Calculated properties

orthorhombic Ba2TiSnO6 (Amm2), -1% [001] uniaxial strain / r2SCAN / V/N: 14 Å^3/atom
wurtzite CdTe (P63mc), (0001) in-plane biaxial strain of +3% / r2SCAN+rVV10 / calculated E_g^dir: 0.892 eV [measured: CdTe (P63mc): band gap 1.47 eV (film, UV-Vis absorption)]
trigonal TaCrAl10 (P312) / LDA / V/N: 15 Å^3/atom
trigonal Li2ZrN2 (P-3m1) / GW (G₀W₀@PBE) / calculated E_g^dir: 3.307 eV
Ba2ZrS4 (I4/mmm) / WC / formation enthalpy: -2.1 eV atom⁻¹
hexagonal Au3Cd (P63/mmc) / PBE (remark: doubtful) / V/N: 19 Å^3/atom [measured: Au3Cd (P4/mmm): volume 17.46 Å³/atom (diffraction)]
monoclinic SnSi5Ge6 (C2), (010) in-plane biaxial strain of +1% / PBEsol (remark: without LO-TO splitting) / highest phonon wavenumber at q = 0 (without LO–TO splitting): 396 cm-1
NiCu2 (I4/mmm) / SevenNet-0 (machine-learned potential) / V/N: 11 Å^3/atom
Na2MnF6 (Fm-3m) / PBE0 / calculated energy gap: 6.3 eV
trigonal SrNbSbS6 (P312), +3% [0001] uniaxial strain / LDA / unit cell dimension a: 6.367 Å / c lattice constant: 6.276 Å / density: 3.728 g/cm³ / average nearest-neighbor distance ⟨d_NN⟩: 2.488 Å / shortest bond length from S to its first coordination sphere: 2.418 Å / longest S–X distance (X = first-shell neighbor): 2.494 Å
rhombohedral Ca2N (R-3m) / optB88-vdW / formation enthalpy: -1.0 eV atom⁻¹
tetragonal Pb3SnS4 (P4/mmm), (110) in-plane biaxial strain of +0.8% / PBEsol (remark: doubtful: the k-mesh, or the interpolation on it, may be too coarse) / average nearest-neighbor distance ⟨d_NN⟩: 2.918 Å / shortest bond length from Pb to its first coordination sphere: 2.925 Å / longest Pb–X distance (X = first-shell neighbor): 3.020 Å
hexagonal WReS4 (P-6m2) / PBE+D3(BJ) / formation enthalpy: -0.7 eV atom⁻¹
trigonal AlIn5N6 (P31m) / PET-OMat-S+D3(BJ) (machine-learned potential) / V/N: 15 Å^3/atom
Hg3STe2 (P3m1), +1.5% uniaxial strain along [0001], other dimensions held / PBE+D3 / elastic strain energy: 1.524 meV/atom / uniaxial stress σ (positive in tension): 1.002 GPa
alpha-MnTe (P63/mmc), -3% [0001] uniaxial strain / PW91 / largest single-site spin moment (m_max): 4.223 μ_B [measured: unstrained MnTe (P63/mmc): ordered moment 4.35 μB (single crystal, for Mn, single-crystal neutron diffraction at 90 K)]
hexagonal InS (P63/mmc) / PBE+D3(BJ) / calculated energy gap: 0.8 eV [measured: InS (Pnnm): band gap 1.9 eV (single crystal, 300 K, optical measurements)]
W3CoSi8 (Immm) / PET-OMat-S (machine-learned potential) / K_0: 200 GPa
hexagonal Be5Zr (P6/mmm) / PET-OMAD-S (machine-learned potential) / elastic stiffness constant C44: 145.6 GPa / ν_VRH: 0.165 / longitudinal sound speed in the polycrystalline material: 8.136 km/s / isotropic aggregate V_S: 5.156 km/s / Debye temperature from elastic wave velocities: 777.4 K
tetragonal Ba3SrZr2Hf2O12 (I4mm) / PBEsol (remark: doubtful) / direction-averaged hole mass m_h (harmonic mean): 1.247 m_0
monoclinic NaAuO2 (C2/m) / PBE / density: 7.384 g/cm³ / unit cell dimension a: 6.827 Å / c lattice constant: 6.238 Å / angle β between the conventional lattice vectors a and c: 119.3 °
CoCu (P4/nmm) / SCAN / density of states within about 0.2 eV of the Fermi energy: 0.512 states/eV per atom / ⟨v_F⟩: 4.884 10⁵ m/s / spin polarization around the Fermi energy: -48.13 % / largest single-site spin moment (m_max): 1.812 μ_B
hexagonal Ga2SeS (P-6m2), +2% [1-100] uniaxial strain / GLLB-SC / m_e*: 0.19 m_0
tetragonal CaFe2S4 (I41/amd) / revPBE / largest single-site spin moment (m_max): 1.463 μ_B
hexagonal Cr3Co3Ir2 (P-6m2), (0001) in-plane biaxial strain of +0.8% / LDA / density of states within about 0.2 eV of the Fermi energy: 1.038 states/eV per atom / elastic strain energy: 2.851 meV/atom / average of the two in-plane principal stresses (tension taken as positive): 5.042 GPa
monoclinic HfCo2PdSi4 (Pm), (010) in-plane biaxial strain of -1.5% / SevenNet-0 (machine-learned potential) / elastic strain energy: 2.335 meV/atom / average of the two in-plane principal stresses (tension taken as positive): -1.740 GPa
anatase-type ZrO2, +3% (001) biaxial strain, out-of-plane dimension fixed / rigid-ion Morse (force field) / elastic strain energy: 43.09 meV/atom / average of the two in-plane principal stresses (tension taken as positive): 14.71 GPa
monoclinic YInSc2Al2N6 (C2), +0.8% [010] uniaxial strain / PBE / longest In–X distance (X = first-shell neighbor): 2.405 Å / average strain perpendicular to the loading direction: -0.191 %
tetragonal HfZrNb2O8 (P-4m2) / SevenNet-0 (machine-learned potential) / formation enthalpy: -2.9 eV atom⁻¹
Heusler Ni2CuSn, -2.4% [111] uniaxial strain / WC / density of states within about 0.2 eV of the Fermi energy: 0.559 states/eV per atom / ⟨v_F⟩: 6.047 10⁵ m/s
tetragonal ScTaO4 (P-4m2) / optB88-vdW / V/N: 11 Å^3/atom
orthorhombic PbSi2C3 (Imm2), +1.6% [010] uniaxial strain / PBE0@PBE / calculated energy gap: 2.0 eV